delta-Ni2Al3 was studied in DFT-r2SCAN, where its near-Fermi-level density of states (DOS, window half-width ≈ 0.2 eV) equals 0.237 states/eV per atom.

NbCu3 (space group Pm-3m) was studied in DFT-PBEsol, where its mass density equals 8.760 g/cm^3, its mean nearest-neighbour distance equals 2.669 angstrom, its unit cell dimension a equals 3.774 angstrom and its mean Cu-site bond distance (CN = 12) equals 2.669 angstrom.

Within DFT-HSE06, rhombohedral AlAuSe2 (space group R-3m, No. 166) is found to have a formation energy of -0.65 eV atom⁻¹.

tetragonal CuAg9 (space group P4/m, No. 83) (+3% biaxial strain in the (100) plane, other dimensions held) was studied in N12, where its near-Fermi-level density of states (DOS, window half-width ≈ 0.2 eV) equals 0.290 states/eV per atom.

Within DFT-r2SCAN, platinum (Pt) is found to have an incompressibility of 274 GPa. Experimentally, it has a bulk modulus of 277 GPa (equation of state from compression to 100 GPa).

Within DFT-HSE06, rhombohedral Cu3KRb2Sb2 (space group R-3m, No. 166) is found to have a formation energy of -0.31 eV atom⁻¹.

Within DFT-PBEsol, PuCo2 (space group Fd-3m) (remark: doubtful) is found to have a near-Fermi-level density of states (DOS, window half-width ≈ 0.2 eV) of 2.336 states/eV per atom, a spin polarization ratio near the Fermi energy of 74.03 % and a highest spin magnetic moment among all atomic sites of 4.473 Bohr magnetons.

CClN (space group I4mm) was studied in HSE06+D3, where its lowest zone-centre optic mode frequency (negative when imaginary) equals 116.9 cm^-1.